Simulation summary

trigonal SrMg2As2 (space group #164) by r2SCAN -> cell volume per atom 24.9 Å³/atom
cubic Th3Pd12Hg (space group #229) by r2SCAN -> cell volume per atom 17.8 Å³/atom
orthorhombic Zn3Te2Se (space group #44) by r2SCAN -> cell volume per atom 26.5 Å³/atom
YCu4Ag (space group F-43m) by r2SCAN -> cell volume per atom 14.8 Å³/atom
HoAgTe2 (space group P-421m) by r2SCAN+rVV10 -> cell volume per atom 28.8 Å³/atom
Bi2MoO6 (space group Aea2) by HSE06 -> cell volume per atom 14.3 Å³/atom; vs measured: Bi2MoO6 (Pca21): volume 13.62 Å³/atom (diffraction)
tetragonal CePt3B (space group #99) by r2SCAN -> cell volume per atom 16.4 Å³/atom
tetragonal CaLa2Sb2 (space group #127) by r2SCAN+rVV10 -> cell volume per atom 32.2 Å³/atom
rhombohedral GdY2Ni9 (space group #166) by r2SCAN -> cell volume per atom 14.2 Å³/atom
orthorhombic Gd2US5 (space group #62) by r2SCAN -> cell volume per atom 21.9 Å³/atom
cubic LiTiCoGe (space group #216) by PBEsol -> cell volume per atom 11.9 Å³/atom
monoclinic Ag8In7TcTe8Se8 (space group #5) by HSEsol -> cell volume per atom 29.4 Å³/atom
tetragonal CaCdO2 (space group #123) by r2SCAN -> cell volume per atom 13.3 Å³/atom
triclinic Cu2ZnSnTeSe3 (space group #1) by HSE06+D3 -> cell volume per atom 23.6 Å³/atom
monoclinic BaSrCaWO6 (space group #8) by HSE06 -> cell volume per atom 14.3 Å³/atom
β-magnesium arsenide by r2SCAN -> cell volume per atom 21.2 Å³/atom; vs measured: Mg3As2 (Pn-3m): volume 22.70 Å³/atom (diffraction)
trigonal Ba8Ta7O24 (space group #164) by r2SCAN -> cell volume per atom 14.1 Å³/atom
Sn5SbTe4 (space group I4/mmm) by r2SCAN -> cell volume per atom 31.5 Å³/atom
Ba2BiF2 (space group I4/mmm) by r2SCAN -> cell volume per atom 28.2 Å³/atom
tetragonal ErIrP (space group #109) by r2SCAN -> cell volume per atom 18.2 Å³/atom
monoclinic Hf3ZrN2 (space group #12) by r2SCAN -> cell volume per atom 15.7 Å³/atom
cubic AlTi2O4 (space group #227) by r2SCAN+U -> cell volume per atom 10.6 Å³/atom
hexagonal Dy3CuSnSe7 (space group #173) by r2SCAN+rVV10 -> cell volume per atom 23.8 Å³/atom
cubic Pb15BiTe16 (space group #229) by HSEsol -> cell volume per atom 33.3 Å³/atom